Compound, Space group, Case, Theory, Result, observed
BiO2, C2/c, -, r2SCAN+U+rVV10, "lattice thermal conductivity along the a axis at 300 K from the Boltzmann transport equation with r2SCAN+U 5.50 W m-1 K-1; lattice thermal conductivity along the b axis at 300 K (BTE, r2SCAN+U) 4.42 W m-1 K-1; phonon thermal conductivity in the c direction at 300 K from the BTE with r2SCAN+U force constants 5.74 W m-1 K-1; four-phonon contribution to the total scattering rate of heat-carrying phonons at 300 K (BTE, r2SCAN+U) 8.1 %; MFP above which phonons contribute half of κL at 300 K from the Boltzmann transport equation with r²SCAN+U 20.3 nm; r2SCAN+U BTE mean phonon thermal conductivity at 300 K neglecting phonon-isotope scattering 4.93 W m-1 K-1", -
Hf5Sn3, "P63/mcm, no. 193", (21-30) slab, r2SCAN+rVV10, work function Φ 4.56 eV, -
Sc3Zr5N8, "R-3m, no. 166", -, r2SCAN, rigidity modulus 174 GPa; Young modulus 421 GPa, -
calcite calcium carbonate, "R-3c, no. 167", start: r²SCAN, GW (G₀W₀@r2SCAN), calculated bandgap 8.85 eV, -
Th2SbN2, "I4/mmm, no. 139", -, r2SCAN, rigidity modulus 37.2 GPa; Young modulus 96 GPa, -
Ti4Al2CN, "P-3m1, no. 164", -, r2SCAN, mean atomic volume 13.4 Å3/atom, -
SrI4, "C2/m, no. 12", -, r2SCAN, bulk modulus B0 8 GPa, -
BaSr3Bi2O, "I4mm, no. 107", "temperature: 600, bands: hse06, carriers: electrons, doping: 19", "AMSET without the carriers' screening of phonons (r2SCAN's bands fitted to HSE06's, with spin-orbit coupling)", "Seebeck coefficient calculated with AMSET at 600 K and an electron concentration of 10¹⁹ cm⁻³ -220 uV/K; AMSET-calculated power factor (PF) at 600 K, maximised over electron concentration 3.1 μW/(cm K²); maximum n-type power factor along the best axis at 600 K (AMSET) 4.4 μW/(cm K²); best-to-worst-axis S²σ ratio at 600 K from AMSET, at the electron concentration that maximizes the best-axis S²σ 7.1; peak n-type ZT at 600 K with an assumed lattice thermal conductivity 0.16", -
Ta8CN7, Fm-3m, (100) surface, r2SCAN, surface energy per unit area 1.22 J/m2, -
Li2O, Fm-3m, temperature: 300, Boltzmann equation in the hybrid HSE06, "orientation-averaged phonon thermal conductivity at 300 K calculated with the HSE06 hybrid functional 20.72 W m-1 K-1; HSE06 Boltzmann-transport lattice thermal conductivity κl along the poorest-conducting direction at 300 K 20.72 W m-1 K-1; ratio of largest to smallest principal lattice thermal conductivity at 300 K from the phonon Boltzmann equation at the HSE06 level 1.00; phonon ⟨Γ/ω⟩ at 300 K (HSE06, BTE) 2.24 %; ratio of coherences' conductivity κC to total lattice thermal conductivity at 300 K (Boltzmann equation, HSE06) 3.14 %", -
MgZn2Se3, "Cc, no. 9", -, Boltzmann equation in r2SCAN, "ratio of maximum to minimum directional lattice thermal conductivity at 300 K from the Boltzmann transport equation with the r2SCAN functional 1.15; lattice thermal conductivity along the least conductive direction at 300 K (BTE, r2SCAN) 10.69 W m-1 K-1; mean phonon Γ/ω at 300 K (r2SCAN BTE) 0.85 %; average lattice thermal conductivity at 300 K (r2SCAN) 11.44 W m-1 K-1", "MgZn2Se3 (alloy, P63mc): thermal conductivity 2.287 W/(m K) (295 K, photopyroelectric calorimetry)"
BiCuO2, "P21/m, no. 11", -, rev-vdW-DF2, magnetic moment 0.00 μB/atom, -